According to DD-r2SCANH with spin-orbit coupling, tetragonal AgKO (space group I4/mmm) has a calculated band gap of 3.89 eV.
At the HSE06 hybrid DFT level, monoclinic CuAcSe2 (space group P2_1/c) shows a calculated band gap of 1.91 eV.
According to r2SCAN+rVV10, Cd2PdF6 (space group Cmce) has a calculated band gap of 1.61 eV.
According to HSE06 hybrid DFT, BiZnO2Cl (space group P21/m) has a calculated band gap of 4.63 eV.
According to HSE06 hybrid DFT, tetragonal Bi2Ba4O (space group I4/mmm) has a calculated band gap of 1.05 eV.
At the DD-r2SCANH with spin-orbit coupling level, RbAuF6 (space group R-3) shows a calculated band gap of 7.35 eV.
At the r2SCAN meta-GGA level, CaSb2O6 (space group R3) (no spin) shows a calculated band gap of 3.70 eV. As measured, CaSb2O6 (layered structure, P-31m) has a band gap of 3.6 eV.
According to r2SCAN meta-GGA, monoclinic Hf4Ca5Sr3O16 (space group C2) has a calculated band gap of 4.55 eV.
According to HSE06 hybrid DFT, monoclinic PtK2I6 (space group P2_1/c) has a calculated band gap of 1.58 eV. When PtK2I6 (P4/mnc) is measured, the band gap is 1.36 eV (powder).
At the HSE06 hybrid DFT level, cubic Rb2SiF6 (space group Fm-3m) shows a calculated band gap of 9.57 eV.
At the r2SCAN+rVV10 level, Tl2SrXeS2 (space group R-3m) shows a calculated band gap of 2.38 eV.
At the HSE06 hybrid DFT level, NaInSe2 (space group R-3m) shows a calculated band gap of 1.84 eV.
According to GW (G0W0 from r2SCAN), AlScO3 perovskite has a calculated band gap of 7.68 eV.
At the r2SCAN meta-GGA level, tetragonal Re2BaP2 (space group I4/mmm) shows a calculated band gap of 0.00 eV.
At the HSE06 hybrid DFT level, 2H-AlCuO2 (space group P6_3/mmc) shows a calculated band gap of 3.50 eV.
According to HSE06 hybrid DFT, GeS2-II has a calculated band gap of 3.58 eV. Experimentally, GeS2 (amorphous) has an optical gap of 3.2 eV (298 K, approximate).
According to HSE06 hybrid DFT, SrCaSi (space group Pnma) has a calculated band gap of 0.85 eV.
According to HSE06 hybrid DFT, rhombohedral CeSrN2 (space group R-3m) has a calculated band gap of 2.05 eV.
At the r2SCAN+rVV10 level, triclinic Bi2Pb2Ca3O12 (space group P1) shows a calculated band gap of 0.98 eV.
According to HSE06 hybrid DFT, monoclinic TlSbO3 (space group C2/m) has a calculated band gap of 3.32 eV.
At the r2SCAN meta-GGA level, orthorhombic W3B (space group Cmcm) (spin-restricted) shows a calculated band gap of 0.00 eV.
At the r2SCAN meta-GGA level, monoclinic In2Ni8Ac2H (space group C2) (spin-restricted) shows a calculated band gap of 0.00 eV.
According to r2SCAN meta-GGA, trigonal Al2Mg6O9 (space group P-31m) has a calculated band gap of 5.79 eV.
At the HSE06 hybrid DFT level, schafarzikite-type ZnSb2O4 shows a calculated band gap of 3.55 eV.